According to DFT-PBEsol, Sr2AlNbO6 (Fm-3m) (+1% biaxial strain in the (111) plane) has an atomic volume of 12 Å3/atom.
According to PET-OMat-S (machine-learned potential), Zr₅Cr (Cmmm) (remark: doubtful: it relaxed to a cell whose proportions differ from the given one's by over 8%) has an atomic volume of 21 Å3/atom.
Experimentally, Mo3Pt (Pm-3n) has a volume of 15.50 Å³/atom (diffraction). At the DFT (LDA) level, A15 Mo₃Pt shows an atomic volume of 15 Å3/atom.
According to MS1, TaW (P4/nmm) has an atomic volume of 17 Å3/atom.
According to DFT-PBEsol, ordered Sn₁.₅Si₁.₅Pb (P3m1) has an atomic volume of 30 Å3/atom.
According to DFT-r2SCAN, MgFe2O3 (C2/m) (at 1.5 GPa) (remark: not the ground state) has an atomic volume of 10 Å3/atom.
At the DFT-r2SCAN level, ordered Mg₀.₅Hg₀.₅SnP₂ (I4̄) shows an atomic volume of 25 Å3/atom.
At the DFT-PBEsol level, RuRhPtAl₃ (Amm2) ((001)-plane biaxial strain: +3%) shows an atomic volume of 14 Å3/atom.
According to DFT-HSE06, AgHg₂GaSe₃S (Cm) has an atomic volume of 26 Å3/atom.
At the PET-OMat-S+D3(BJ) (machine-learned potential) level, RbInBr3 (Imm2) shows an atomic volume of 40 Å3/atom.
According to rVV10, ZrW₂SSe₅ (Cm) has an atomic volume of 23 Å3/atom.
At the r2SCAN+D3(BJ)-ATM level, WRu₂Cu (Pmmm) shows an atomic volume of 14 Å3/atom.